| compound | space group | system | functional | remark | result | lab value |
|---|---|---|---|---|---|---|
| rutile TiO2 | - | (100) surface plane, film thickness 11.5 Å | PBEsol | - | ionization energy 7.65 eV | TiO2 (P42/mnm): ionisation energy 8.2 eV ((110) face) |
| MoGeSi | I4mm | (110) surface plane, film thickness 11.5 Å | PBE | doubtful: it includes the strain energy of another functional's geometry | γ_surf 1.91 J/m2 | - |
| ZnCdAl4O8 | F-43m | neutral point defect V_Al, 28-atom simulation cell, with respect to the elemental phases | SevenNet-0 (machine-learned potential) | - | defect formation energy 10.91 eV | - |
| TiRu2 | I4_1/amd | - | PBE | doubtful: it includes the strain energy of another functional's geometry | E_form -0.25 eV per atom | - |